{"compound": "orthorhombic osmium selenide (OsSe₂)", "space_group": "Pnnm", "experimental value": "OsSe2 (Pa-3): volume 17.52 Å³/atom (diffraction)", "method": "PBEsol", "atomic volume [Å3/atom]": 18.3}
{"compound": "corderoite (Hg3S2Cl2)", "space_group": "I213", "system": "at 2 GPa", "method": "PBE", "remark": "without LO-TO splitting", "highest-frequency Γ mode without LO–TO splitting [cm^-1]": 304}